Computed values

At the DFT-HSE06 level, the (110) surface of tetragonal Co₂CuAl₃ intermetallic [P4/mmm] (t_film = 8.0 Å) shows a work function of 4.69 eV.
At the MACE-MPA-0 (machine-learned potential) level, Co_Pd (next to 4 Cr and 8 Pd) in tetragonal CrPd₆Ga intermetallic [P4/mmm] (1 of 24 replaced) shows a substitution energy of 0.65 eV.
At the DFT-HSE06 level, trigonal Al₂AsB₂P₃ [P3m1] shows a volume of 16.3 Å³ per atom.
According to BEEF-vdW, neutral v_Ni in tetragonal Co₄PtNi₄ intermetallic [I4/mmm] (27-atom supercell) has a density of states within about 0.4 eV of the Fermi level of 1.114 states/eV per atom, a spin polarisation near the Fermi level of -64.16 %, a net spin moment of the cell of 28.17 μB and a largest spin moment on one atom of 1.778 μB.
According to DFT-r2SCAN, Na substituting for W in W [Im-3m] (1 in 32) has a lattice constant a of 3.170 Å, a mean distance from the doped site to its 8 nearest neighbours of 2.784 Å and a change in volume per atom of 0.193 %.
According to DFT-PBEsol, a thin (110)-oriented layer of Fe₃PtNi₂ intermetallic (with a thickness of about 7 Å, orientation given in the ordered crystal's own axes) has a net magnetic moment of 1.67 μB per atom.
At the PET-OMat-S (machine-learned potential) level, Re_Ta in L12 Rh₃Ta [Pm3̄m] (1 of 8 replaced) shows a substitution energy of 2.32 eV.
At the r²SCAN+SOC level, the (100) surface of Au3InSb2 [I4/mmm] (7.9 Å film) (remark: doubtful: it includes the strain energy of another functional's geometry) shows a surface energy of 0.70 J/m².
At the DFT-r2SCAN level, Sn_Pb (next to 6 S) in rhombohedral ordered PbS₀.₇₅Se₀.₂₅ [R3̄m] (1 of 16 replaced) shows a calculated widest gap near the Fermi level of 0.401 eV and a calculated gap between filled and empty levels of 0.401 eV.
At the DFT-r2SCAN level, neutral Ca_Sn in tetragonal Ca₂ZnSn intermetallic [P4/mmm] (32-atom supercell) shows a density of states within about 0.4 eV of the Fermi level of 0.406 states/eV per atom.
According to DFT-PBEsol, melilite-type MgO₇Si₂Sr₂ has a calculated widest gap near the Fermi level of 4.540 eV and a calculated gap between filled and empty levels of 4.540 eV. Experimentally, it has an optical gap of 7.0 eV (roughly, between 10 K and room temperature, from the excitation spectra of Eu²⁺).
At the DFT-HSE06 level, neutral v_Zr in trigonal Zr₃PtNi₂Zn₃ intermetallic [P31m] (27-atom supercell) shows a density of states within about 0.4 eV of the Fermi level of 0.537 states/eV per atom.
According to PBEsol+DMFT, Nb2NiAs [P21/m] has a calculated band gap of 0.00 eV.
According to DFT-PBEsol, neutral v_Ga (site 1 of 5) in tetragonal Y₂PdGa₇ intermetallic [P4mm] (30-atom host supercell, chemical potentials taken from the elemental phases) has a formation energy of 0.92 eV.
At the DFT-PBEsol level, a thin (001)-oriented layer of Sc₃BiTe₂ (scandium bismuth telluride) (~12 Å thick, indexed on the ordered crystal's axes, outermost Te replaced by Se) shows a mean distance to the nearest neighbour of 2.800 Å, a height between the outermost atoms of 10.32 Å and a distance from a replaced site to the nearest atom of the rest of the film of 2.686 Å.
According to DFT-HSE06, triclinic ordered Hf₀.₅ZrTi₀.₅MoO₆ [P1] has a largest spin moment on one atom of 1.699 μB.
At the DFT-PBEsol level, triclinic As₃B₂Ga₂Sb [P1] shows a reflectance at 589 nm of 41.15 %, a refractive index at 589 nm of 4.487, an extinction coefficient at 589 nm of 0.625, a refractive index at 193 nm of 1.192 and an extinction coefficient at 193 nm of 2.786.
At the DFT-r2SCAN level, the (001) surface of orthorhombic Ni₅Si (nickel silicide) [Pmmn] (t_film = 9.8 Å) shows a work function of 4.47 eV.
At the r²SCAN+SOC level, the (100) surface of Ti2In3 [P4/m] (10.1 Å film) (remark: doubtful: it includes the strain energy of another functional's geometry) shows a surface energy of 1.27 J/m².
According to BEEF-vdW, the (110) surface of orthorhombic SrSn₂Te₃ (strontium tin telluride) [Pmc2₁] (t_film = 12.1 Å) (remark: doubtful: it includes the strain energy of another functional's geometry) has a surface energy of 0.27 J/m².
According to MACE-MPA-0 (machine-learned potential), orthorhombic GaAl₆N₇ (gallium aluminum nitride) [Imm2] has a shear modulus (Hill average) of 114.0 GPa, a Young's modulus (Hill average) of 286.6 GPa, a Poisson's ratio (Hill average) of 0.257 and a Vickers hardness (empirical estimate) of 17.21 GPa.
At the HSE06+D3(BJ) level, neutral v_S (site 4 of 7) in monoclinic Pt₃S₇SeSn [Cm] (24-atom host supercell, chemical potentials taken from the elemental phases) (remark: doubtful: it includes the strain energy of another functional's geometry) shows a formation energy of 2.82 eV.
According to DFT-HSE06, orthorhombic Ta₂O₅ (tantalum oxide) [Cmmm] has a calculated widest gap near the Fermi level of 3.680 eV and a calculated gap between filled and empty levels of 3.680 eV. When Ta2O5 (Amm2) is measured, the band gap is 4.0 eV (powder, diffuse reflectance).
At the DFT-r2SCAN level, a neutral W vacancy (site 1 of 3) in W3VS4Se4 [Cm] (24-atom cell, from the pure elements) (remark: doubtful: it includes the strain energy of another functional's geometry) shows a formation energy of 5.18 eV.